Simulation summary

[r2SCAN+rVV10] Cs2Hg3Se4 (Ibam): slope of E_g versus pressure = 45.7 meV/GPa, calculated volume deformation potential of the band gap a_V = -1.13 eV, calculated V(∂E_g^dir/∂V) = -1.13 eV, bulk modulus B = 24.8 GPa
[r2SCAN] melilite-type Pr₂Be₂GeO₇ (remark: 4f levels left out): slope of E_g versus pressure = 18.5 meV/GPa, calculated volume deformation potential of the band gap a_V = -2.90 eV, calculated V(∂E_g^dir/∂V) = -2.90 eV, bulk modulus B = 157 GPa
[r2SCAN] Dy2 O1 S2 (Pnma) (remark: 4f levels left out): slope of E_g versus pressure = -40.7 meV/GPa, calculated volume deformation potential of the band gap a_V = 3.48 eV, calculated V(∂E_g^dir/∂V) = 3.48 eV, bulk modulus B = 85.3 GPa
[r2SCAN+rVV10] rhombohedral Sb2Te3 (R-3m): slope of E_g versus pressure = -146 meV/GPa, calculated volume deformation potential of the band gap a_V = 4.13 eV, calculated V(∂E_g^dir/∂V) = 4.13 eV, bulk modulus B = 28.3 GPa; vs lab value: bulk modulus 36.1 GPa (alpha, rhombohedral, powder, equation of state from earlier experiments)
[r2SCAN] KCuZrF7 (Cmcm): slope of E_g versus pressure = -37.9 meV/GPa, calculated volume deformation potential of the band gap a_V = 2.09 eV, calculated V(∂E_g^dir/∂V) = 2.07 eV, d ln M/d ln V = 0.18, bulk modulus B = 55.1 GPa
[r2SCAN+U+rVV10] Co1 F3 O1 (C2/m): slope of E_g versus pressure = 32.9 meV/GPa, calculated volume deformation potential of the band gap a_V = -1.02 eV, calculated V(∂E_g^dir/∂V) = -0.92 eV, d ln M/d ln V = 0.03, bulk modulus B = 31.0 GPa
[r2SCAN+rVV10] lithium astatide (P6₃mc): slope of E_g versus pressure = 109 meV/GPa, calculated volume deformation potential of the band gap a_V = -1.66 eV, calculated V(∂E_g^dir/∂V) = -1.66 eV, bulk modulus B = 15.2 GPa
[r2SCAN+rVV10] As2Se5 (Fdd2): slope of E_g versus pressure = -47.7 meV/GPa, calculated volume deformation potential of the band gap a_V = 0.44 eV, calculated V(∂E_g^dir/∂V) = -0.21 eV, bulk modulus B = 9.3 GPa
[r2SCAN] dibarium silicide (Pnma): slope of E_g versus pressure = -43.6 meV/GPa, calculated volume deformation potential of the band gap a_V = 1.05 eV, calculated V(∂E_g^dir/∂V) = 1.05 eV, bulk modulus B = 24.0 GPa
[r2SCAN+U] h-YFO (P6₃/mmc): slope of E_g versus pressure = -3.3 meV/GPa, calculated volume deformation potential of the band gap a_V = 0.57 eV, calculated V(∂E_g^dir/∂V) = 0.59 eV, d ln M/d ln V = 0.08, bulk modulus B = 175 GPa
[r2SCAN] thallium iodate (R3m): slope of E_g versus pressure = -68.9 meV/GPa, calculated volume deformation potential of the band gap a_V = 1.77 eV, calculated V(∂E_g^dir/∂V) = 1.77 eV, bulk modulus B = 25.7 GPa
[r2SCAN] Ca1 Ga3 La1 O7 (Cmm2): slope of E_g versus pressure = 19.0 meV/GPa, calculated volume deformation potential of the band gap a_V = -2.04 eV, calculated V(∂E_g^dir/∂V) = -2.04 eV, bulk modulus B = 108 GPa
[r2SCAN+rVV10] C8H16Au2N8Pt (P-1): slope of E_g versus pressure = -258 meV/GPa, calculated volume deformation potential of the band gap a_V = 4.28 eV, calculated V(∂E_g^dir/∂V) = 4.31 eV, bulk modulus B = 16.6 GPa
[r2SCAN+U] Cr1 F6 W1 (R3̄): slope of E_g versus pressure = 11.2 meV/GPa, calculated volume deformation potential of the band gap a_V = -0.33 eV, calculated V(∂E_g^dir/∂V) = 0.00 eV, d ln M/d ln V = 0.00, bulk modulus B = 29.9 GPa
[r2SCAN] La1 O1 Sb1 Zn1 (R3̄m): slope of E_g versus pressure = -3.7 meV/GPa, calculated volume deformation potential of the band gap a_V = 0.26 eV, calculated V(∂E_g^dir/∂V) = 0.02 eV, bulk modulus B = 71.3 GPa
[r2SCAN+U] Ca3 O12 V5 (C2/c): slope of E_g versus pressure = -7.2 meV/GPa, calculated volume deformation potential of the band gap a_V = 0.96 eV, calculated V(∂E_g^dir/∂V) = 0.72 eV, d ln M/d ln V = 0.12, bulk modulus B = 134 GPa